Calculated properties

L12 Pt3Sn (space group Pm-3m); SevenNet-l3i5 (machine-learned potential); Hill-averaged shear modulus G_H 42.47 GPa; Hill-averaged Young's modulus 118.8 GPa; single-crystal elastic constant C11 248.2 GPa; single-crystal elastic constant C12 168.4 GPa; single-crystal elastic constant C44 44.28 GPa; Poisson's ratio from the Hill-averaged bulk and shear moduli 0.399
Hf3Si3N8 (space group R-3m); PET-OMat-S (machine-learned potential); formation energy per atom -1.1 eV/atom
CaMgAsI (space group Pmm2); PET-OMat-S (machine-learned potential); formation energy per atom -0.9 eV/atom
Hf4SSe7 (space group P3m1), (0001) in-plane biaxial strain of +1%; HSE06@PBE; theoretical direct band gap 2.240 eV
rock-salt TiN (space group Fm-3m); DFT-LDA; cell volume per atom 9 Å^3/atom [experiment: volume = 9.51 Å³/atom (diffraction)]
In3GaSe2S2 (space group P3m1); r²SCANh; theoretical bandgap energy 1.6 eV
VFeCoGe (space group F-43m), -0.75% [111] uniaxial strain; DFT-LDA; net spin moment 0.5 μB per atom [experiment: unstrained VFeCoGe (alloy, Im-3m): saturation moment per atom = 0.4481 μB (100 K, magnetization isotherm to 3 T)]
Ti3V2S2Se8 (space group P3m1); DFT (PBE); DOS near E_F (about ±0.4 eV) 0.491 states/eV per atom; spin polarization around the Fermi energy 9.49 %; maximum atom-resolved spin moment 1.120 μ_B